First-principles data

crystal & space group & system & theory & remark & result & expt. \\
\hline
C$_{18}$H$_{16}$S$_2$ & P2$_1$/c & 1.5 GPa & r2SCAN+rVV10 & doubtful & harmonic average of the effective mass of holes over crystal directions 2.889 mₑ & - \\
rhombohedral LaCoO$_3$ & - & (0001) in-plane biaxial strain of +0.5% & DFT-r2SCAN & - & atomic volume 11.1 Å^3/atom & unstrained LaCoO3 (Pm-3m): volume 11.15 Å³/atom (diffraction) \\
CrMnPt$_4$Al$_2$ & P4/mmm & - & SevenNet-l3i5 (machine-learned potential) & not the ground state & lowest ω$_{opt}$(Γ) (< 0 if imaginary) 51.03 cm^-1 & - \\
TeSO$_4$ & C2/c & 8 GPa & MN12-L & - & calculated energy gap 3.13 eV & - \\
RbLiHgTe2 & I-4m2 & - & AM05 & - & harmonic average of the effective mass of holes over crystal directions 0.242 mₑ; Hill shear modulus 10.67 GPa; E$_{Hill}$ 27.53 GPa; second-order elastic constant C$_{11}$ 49.69 GPa; second-order elastic constant C$_{12}$ 6.48 GPa & - \\
C6H4BCl3N2Se & C2/m & at 6 GPa & r2SCAN+D3(BJ) & - & maximum distance from C to its first-shell neighbors 1.433 Å; volume change -20.05 % & - \\
W$_3$Mo$_3$Ni$_2$ & P4mm & applied [001]–[110] shear of +4.5% & HSE12+SOC & - & N(E) within ~0.2 eV of E$_F$ 0.542 states/eV per atom & - \\
MgZn$_4$S$_2$Se$_3$ & R3m & - & PET-OMat-S (machine-learned potential) & - & K$_0$ 58 GPa & - \\
Tl$_4$S$_5$Te & I4/m & - & SevenNet-l3i5 (machine-learned potential) & - & lowest ω$_{opt}$(Γ) (< 0 if imaginary) -153.4 cm^-1 & - \\
Hf$_2$PtSe$_3$Te$_3$ & Cm & uniaxially strained by +0.8% along [100] & HSE06+D3 & - & calculated min. direct gap 0.887 eV; strain energy per atom 0.043 meV/atom; applied uniaxial stress (σ > 0 for tension) 0.127 GPa & - \\
CdCl$_2$ & - & nanosheet & DFT-HSE06 & - & conduction band minimum below the vacuum level 3.74 eV & - \\
AuIn$_2$ & Pnma & (100) in-plane biaxial strain of -1.6% & DFT-PBEsol & doubtful & N(E) within ~0.4 eV of E$_F$ 0.362 states/eV per atom & - \\
K$_2$Li$_2$HfS$_4$ & C2/m & in the unit cell of K$_2$Li$_2$HfSe$_4$ & DFT-HSE06 & - & mean nearest-neighbor separation 2.637 Å; first-shell ⟨d⟩ at the S site 2.538 Å & - \\
SrLa$_3$Mg$_4$ & P4/mmm & - & HISS & - & N(E) within ~0.2 eV of E$_F$ 0.936 states/eV per atom & - \\
AgC$_2$N$_3$ & Cmcm & uniaxially strained by +1% along [001] & DFT-PBEsol & - & strain energy per atom 0.285 meV/atom; applied uniaxial stress (σ > 0 for tension) 0.519 GPa & - \\
InScB$_2$N$_4$ & I$\bar{4}$2m & in the unit cell of InGaB$_2$N$_4$ & DD-r2SCANH & - & calculated min. direct gap 3.674 eV & - \\